Computed values

scandium aluminum oxide (ScAlO₃) (R32, No. 155), biaxial ε∥ = +1.5%, (112̄0) plane / PBEsol / lattice constant a 5.107 Å / lattice constant c 13.77 Å / density 3.894 g/cm³ / mean distance to the nearest neighbour 1.959 Å / shortest distance from O to its first shell of neighbours 1.904 Å / longest distance from O to its first shell of neighbours 2.026 Å [experiment: unstrained ScAlO3 (perovskite, Pnma): density = 4.28 g/cm³]
wurtzite MgTe (P6₃mc, No. 186) / PBE / volume 34.4 Å³/atom [experiment: volume = 33.00 Å³/atom (diffraction)]
Ge₂In₂S₅, 2D sheet / r2SCAN / calculated smallest direct gap 1.197 eV
potassium sodium vanadium fluoride (KNaVF₆) (F4̄3m, No. 216) / PBEsol / formation energy -2.91 eV/atom
GaNiO3 (R-3) / PW91 (remark: not the ground state; doubtful: the run may have ended in a false, metastable or unconverged electronic or spin state) / density of states within about 0.2 eV of the Fermi level 0.725 states/eV per atom / largest spin moment on one atom 0.770 μB
KNaHI (P4mm) / r2SCAN / shear modulus (Hill average) 3.88 GPa / Young's modulus (Hill average) 10.60 GPa / elastic constant C11 29.03 GPa / elastic constant C12 5.96 GPa / elastic constant C13 5.33 GPa
Na₂NbNO₆ (R32, No. 155) / PBEsol / lattice constant a 5.570 Å / lattice constant c 16.00 Å / density 2.883 g/cm³ / mean distance to the nearest neighbour 1.674 Å
MnTe (P63/mmc), +1.5% biaxial strain in the (11-20) plane / PBEsol (remark: doubtful) / lattice constant c 6.334 Å [experiment: unstrained MnTe (α, NiAs type, P63/mmc): a = 4.13, c = 6.672 Å (175 K)]
calcite-type VBO₃, biaxial ε∥ = +1.2%, (0001) plane / PBEsol / magnetic moment 0.40 μB/atom [experiment: unstrained VBO3 (R-3c): saturation moment per atom = 0.362 μB (single crystal, static magnetisation)]
gallium indium phosphide (Ga₅InP₆) (P3m1, No. 156) / GFN1-xTB (tight binding) / bulk modulus 71 GPa
HfSi₂C₃ (P6₃mc, No. 186), lattice fixed to that of TiSi₂C₃ / HSE03 / calculated band gap 1.47 eV
α-Li₃N / LDA / volume 10.8 Å³/atom [experiment: volume = 11.36 Å³/atom (diffraction)]